hexagonal SiO2 (P63/mmc, hexagonal) | r2SCAN+rVV10 | volume: 9.1 Å³/atom; vs experiment: SiO2 (P3221): volume 12.56 Å³/atom (298 K, diffraction)
trigonal MgAs2O6 (P321, trigonal), no spin | r2SCAN+U | density: 5.23 g/cm³
tetragonal K2SnI6 (I4/m, tetragonal) | r2SCAN+rVV10 | mass that the first step gives off as I: 26.5 %
triclinic Mn2FeWO6 (P1, triclinic) | r2SCAN+U+rVV10 | energy of formation: -2.02 eV/atom
cubic Ta24Os5Au3 (Im-3, cubic), (100) slab | r2SCAN meta-GGA | surface energy: 2.98 J/m2
α-BeSO4 | derived from diffusion Monte Carlo on cohesion (with LDA's fixed nodes) and from the RPA on formation and cohesion (on r2SCAN's orbitals) | shortfall of the RPA's cohesive energy: 0.29 eV per atom
orthorhombic Ni2SnRuO6 (Pmn21, orthorhombic) | r2SCAN+U+rVV10 | largest atomic moment: 1.65 μB | magnetisation: 0.00 T | size of the spin polarisation at Fermi level: 0.00 %
triclinic TlYbZnCl7 (P-1, triclinic) | r2SCAN meta-GGA | density: 3.88 g/cm³ | energy above competing phases: 21 meV/atom | cohesive energy: 3.10 eV/atom | states at Fermi level: 0.29 per eV per atom
rhombohedral TiW2Mn2 (R-3m, rhombohedral) | r2SCAN meta-GGA | energy of formation: 0.16 eV/atom
monoclinic Li2AuSiO4 (C2/c, monoclinic) | r2SCAN meta-GGA | energy of formation: -1.99 eV/atom
orthorhombic BaNiAlSi2 (Pnma, orthorhombic) | r2SCAN meta-GGA | energy of formation: -0.37 eV/atom
hexagonal Ba4CuN3 (P-6m2, hexagonal) | r2SCAN meta-GGA | energy of formation: -0.29 eV/atom
Zn2Ti3O8 (P21/c) | a fit to the RPA's screening (on r2SCAN's bands) | inverse range of the screening: 1.33 Å⁻¹
triclinic KCu2Cl4F (P-1, triclinic) | r2SCAN meta-GGA | density: 2.98 g/cm³ | energy above competing phases: 17 meV/atom | cohesive energy: 3.17 eV/atom
monoclinic Sr3Tm2Si5 (P21/m, monoclinic) | r2SCAN meta-GGA | volume: 24.4 Å³/atom
Bi3GaTe6 (C2/m) | r2SCAN+rVV10 | net moment: 0.00 μB/atom
Ir2Si3 (P-3m1) | r2SCAN meta-GGA | net moment: 0.00 μB/atom
Ni2MoO6 (P1) | r2SCAN+U | energy of formation: -1.40 eV/atom
monoclinic Zr2PtGe (P21/m, monoclinic) | r2SCAN meta-GGA | volume: 19.4 Å³/atom
rhombohedral Ba2Sn2Te (R-3m, rhombohedral) | r2SCAN meta-GGA | volume: 38.9 Å³/atom
triclinic AlTi3S6 (P-1, triclinic), double counting: fixed, bands: pbesol, kelvin: 600 | PBEsol+DMFT at 600 K with a fixed double counting, paramagnetic | paramagnet's gap by DMFT: 0.0 eV | mass enhancement by DMFT: 1.43 | electronic heat capacity coefficient γ by DMFT, per formula unit: 28.2 mJ/(mol K²) | paramagnet's largest lasting local moment along one axis by DMFT: 0.41 μB | largest instantaneous local moment along one axis by DMFT: 1.56 μB
Ga2O3 (Fddd), (101) surface | r2SCAN meta-GGA | surface energy: 0.73 J/m2
orthorhombic NiPdB (Pmn21, orthorhombic) | r2SCAN meta-GGA | bulk modulus: 195 GPa
cubic LuYMn4 (F-43m, cubic) | r2SCAN meta-GGA | net moment: 0.00 μB/atom